Computed values

Formula  Symmetry  Case  Functional  Remark  Highest phonon wavenumber at q = 0 (without LO–TO splitting) [cm-1]  measured
Co3Ni2Ag  P-3m1, trigonal  -  SevenNet-l3i5 (machine-learned potential)  without LO-TO splitting  348  -
La2HfN2O2  P-6m2, hexagonal  -  MACE-MPA-0 (machine-learned potential)  without LO-TO splitting  540  -
YCrGe3  P63/mmc, hexagonal  -  PBEsol  without LO-TO splitting  342  -
rhombohedral Al4C3  -  biaxially strained by +1.2% in the (11-20) plane  PBE  without LO-TO splitting  815  unstrained Al4C3 (R-3m): highest zone-centre phonon = 864.4 cm⁻¹ (powder, Raman)
Zn6MnO8  Fm-3m, cubic  -  LDA  without LO-TO splitting  600  -
CaCd2Sb2  P-3m1, trigonal  -  PBE  without LO-TO splitting  157  -
L10 NiFe  P4/mmm, tetragonal  -  PBEsol  without LO-TO splitting  300  -
β1-NiZn  -  biaxially strained by +3% in the (001) plane  PET-MAD-S 1.6 (machine-learned potential)  without LO-TO splitting  261  -
Ga2TeSe  R3m, rhombohedral  pressurized to 3 GPa  MACE-MPA-0+D3(BJ) (machine-learned potential)  without LO-TO splitting  290  -
MoSSe  P-3m1, trigonal  biaxially strained by -4.5% in the (0001) plane  PBE+D3(BJ)  without LO-TO splitting  456  MoSSe (P3m1): highest zone-centre phonon = 442 cm⁻¹ (film, 1 layer, 10 K, Raman)
NbW2MoSi8  P2/m  -  PET-MAD-S 1.6 (machine-learned potential)  without LO-TO splitting  416  -
BaInBi  P63/mmc, hexagonal  -  WC  without LO-TO splitting  118  -